DFT results

Ra2La2O5 in Cmce / hybrid DFT (HSE06) / calculated band gap: 4.52 eV
Ag₂MgS₄Si in Pc / G0W0 with spin-orbit coupling / calculated band gap: 3.42 eV
C₂CdN₂O₂ in P3̄m1 / hybrid DFT (HSE06) / calculated band gap: 5.14 eV
inverse spinel O₄SnZn₂ in Imma / DD-RSH-CAM with spin-orbit coupling / calculated band gap: 4.30 eV
orthorhombic Ca₂Si, start: r²SCAN / GW (G0W0 from r²SCAN) / calculated band gap: 0.86 eV [measured: band gap 0.9 eV (298 K)]
ordered Hf₀.₅Ti₀.₅Pd₃ in P6₃/mmc / MS2 / calculated band gap: 0.00 eV
Bi₃CoNb₁₂O₃₆ in P1 / hybrid DFT (HSE06) / calculated band gap: 2.77 eV
In₃SbTe₃ in Cm / hybrid DFT (HSE06) / calculated band gap: 0.76 eV
ordered Li₂Mg₀.₅Hg₀.₅ in P3̄m1 / DFT (r2SCAN) / calculated band gap: 0.00 eV
anti-La2O3-type Mg₃Sb₂ / HSE06 with spin-orbit coupling / calculated band gap: 0.49 eV [measured: band gap 0.82 eV (α, 298 K)]
ordered Ga₁.₇₅Al₀.₂₅O₃ in P1̄ / DD-r²SCANH with spin-orbit coupling / calculated band gap: 5.78 eV
B₆Ba₂O₁₂Pb in R3̄c / r²SCAN+rVV10 / calculated band gap: 4.55 eV
LiO₇RbS₂ in P1̄ / DD-r²SCANH with spin-orbit coupling / calculated band gap: 10.56 eV
GdI₆Sb in C2 / hybrid DFT (HSE06) / calculated band gap: 2.99 eV
N₃SrW in P1 / G0W0 with spin-orbit coupling / calculated band gap: 1.98 eV
CHf₆N₅ in C2/m / DFT (r2SCAN) / calculated band gap: 0.00 eV
AuScSi in P6̄m2 / r²SCAN+rVV10 / calculated band gap: 0.00 eV
Cd₂MgS₃ in Cmc2₁ / hybrid DFT (HSE06) / calculated band gap: 2.98 eV
S₂Sb in C2/m / rev-vdW-DF2 / calculated band gap: 0.96 eV
O₅Pb₂W in C2/m / hybrid DFT (HSE06) / calculated band gap: 4.21 eV [measured: optical gap 3.9 eV (at an unstated temperature, by ultraviolet and visible reflectance, on a powder)]
Ba23Sr8CdO32 in P4/mmm / r²SCAN0 / calculated band gap: 4.43 eV
Bi2O2(TeO3) in Aem2 / HSE06 with spin-orbit coupling / calculated band gap: 3.06 eV [measured: band gap 3.21 eV]
Mg₄Al₃Ru(HPO₄)₄(PO₄)₄·8H₂O in P1 / hybrid DFT (HSE06) / calculated band gap: 2.83 eV
N₂ScZr₃ in P6₃/mmc / DFT (r2SCAN) / calculated band gap: 0.00 eV
CoGdSi in Pnma / DFT (r2SCAN) / calculated band gap: 0.00 eV
AgGaS₄Zn₂ in I4̄2m / G0W0 with spin-orbit coupling / calculated band gap: 2.92 eV
GaZr3N2 in P63/mmc / DFT (r2SCAN) / calculated band gap: 0.00 eV
AsGe₃P₂ in C2/m / an optimally tuned hybrid with spin-orbit coupling / calculated band gap: 0.79 eV
BiHfSc in I4/mmm, no spin / r²SCAN+rVV10 / calculated band gap: 0.00 eV
HgSeTe₂Zn₂ in Cmc2₁ / hybrid DFT (HSE06) / calculated band gap: 1.42 eV
bixbyite In2O3 in Ia-3 / DD-RSH-CAM with spin-orbit coupling / calculated band gap: 3.68 eV [measured: band gap 2.89 eV]
HgMgP₄Sn₂ in I4̄ / hybrid DFT (HSE06) / calculated band gap: 1.30 eV